Simulation summary

crystal, symmetry, system, method, result, experiment
B7 N1 P6, I-4m2, -1.2% uniaxial strain along [001], DFT-r2SCAN, calculated smallest direct gap 0.719 eV, -
SrAl4O7, C2/c, -, vdW-DF2, calculated smallest direct gap 3.934 eV, "SrAl4O7 (C2/c): optical gap 5.11 eV (powder, doped with 15% Dy3+, combustion synthesis, UV absorption)"
Ga1 Li1 O6 Si2, C222, on the lattice of LiAlSi2O6, DFT-HSE06, calculated smallest direct gap 6.765 eV, -
Na1 Te1, C2/m, -, DFT-HSE06, calculated smallest direct gap 1.353 eV, -
thortveitite-type indium disilicate, -, -2% uniaxial strain along [001], DFT-r2SCAN, calculated smallest direct gap 3.606 eV, -
Cu2HgSnS4, I-42m, -, HISS, calculated smallest direct gap 1.367 eV, "band gap 0.83 eV (powder, UV/Vis/NIR diffuse reflectance)"
I6 Li1 Rb2 Y1, Fm-3m, on the lattice of Cs2LiYI6, DFT-HSE06, calculated smallest direct gap 4.057 eV, -
K2AuI, Fm-3m, -, rSCAN, calculated smallest direct gap 2.807 eV, -
beta-indium monoselenide, -, -, DFT (LDA), calculated smallest direct gap 0.214 eV, band gap 1.28 eV
La1 O6 Pb1 Sb1, P312, on the lattice of LaSnSbO6, DFT-PBEsol, calculated smallest direct gap 2.627 eV, -
CsMg4PAs2, P4/mmm, at 1.5 GPa, DFT-HSE06, calculated smallest direct gap 1.846 eV, -
CdI2-type silicon disulfide, P-3m1, "+1% uniaxial strain along [11-20], other dimensions held", ωB97X, calculated smallest direct gap 7.539 eV, -
tetragonal barium peroxide, -, "+1.5% uniaxial strain along [001], other dimensions held", DFT-PBEsol, calculated smallest direct gap 2.111 eV, -
MgZn4Se5, I-4m2, on the lattice of MgZn4S5, DFT-HSE06, calculated smallest direct gap 3.272 eV, -
Lu1 O3 Y1, Pnma, +1.5% biaxial strain in the (001) plane, HISS, calculated smallest direct gap 6.905 eV, -
Hf1 O4 Sn1, I-4m2, "+1.6% biaxial strain in the (110) plane, other dimensions held", DFT-HSE06, calculated smallest direct gap 4.868 eV, -
yttrium orthoaluminate, Imma, -, DD-r2SCANH, calculated smallest direct gap 7.208 eV, -
Rb2Cu2TeSe, Amm2, -, DFT-HSE06, calculated smallest direct gap 2.529 eV, -
Au1 Ge1 Sc1, F-43m, +1.6% uniaxial strain along [111], evGW0@r2SCAN, calculated smallest direct gap 0.871 eV, -
MgO, F-43m, -, DD-r2SCANH, calculated smallest direct gap 7.093 eV, "MgO (Fm-3m): band gap 7.7 eV (direct, optical)"
Al4NP3, P3m1, -, DFT-PBEsol, calculated smallest direct gap 0.396 eV, -
Hf4SnS6Se4, P3m1, -, optB88-vdW, calculated smallest direct gap 1.315 eV, -
ordered Sc0.25In0.25Al0.5N, R-3m, -, DFT-HSE06, calculated smallest direct gap 3.618 eV, -
Mg1 N4 Sc2 Si1, I-42m, on the lattice of MgGa2SiN4, DFT-HSE06, calculated smallest direct gap 4.229 eV, -
K2ThCu2S4, C2/m, at 4.5 GPa, HISS, calculated smallest direct gap 2.180 eV, K2ThCu2S4 (C2/m) at ambient pressure: band gap 2.17 eV (optical measurement)
In1 K2 O4 Y1, P2/m, -, DFT-HSE06, calculated smallest direct gap 4.287 eV, -
SiC, P-6m2, "-3% uniaxial strain along [0001], other dimensions held", GFN1-xTB (tight binding), calculated smallest direct gap 2.175 eV, "unstrained SiC (cubic, F-43m): smallest direct gap 6.0 eV (300 K)"
ordered GeS0.2Se0.2Te0.6, Cm, "+2% biaxial strain in the (001) plane, other dimensions held", HISS+SOC, "calculated smallest direct gap 1.327 eV; energy relative to the unstrained cell 4.881 meV/atom; mean in-plane stress, positive in tension 1.454 GPa", -
Al1 Cd1 N3 Si1, P2_1, +3% biaxial strain in the (100) plane, HSEsol, "calculated smallest direct gap 3.877 eV; energy relative to the unstrained cell 24.52 meV/atom; mean in-plane stress, positive in tension 11.57 GPa", -
ordered InGa0.5Al0.5Sb0.5As2.5, Cm, "+4.5% uniaxial strain along [001], other dimensions held", B1WC, calculated smallest direct gap 1.183 eV, -
Hf1 O4 Pb1, Pmmm, -, mBEEF, calculated smallest direct gap 0.630 eV, -
aluminum tetraoxycarbide, Cmc2_1, -2% uniaxial strain along [010], DFT (LDA), calculated smallest direct gap 3.981 eV, -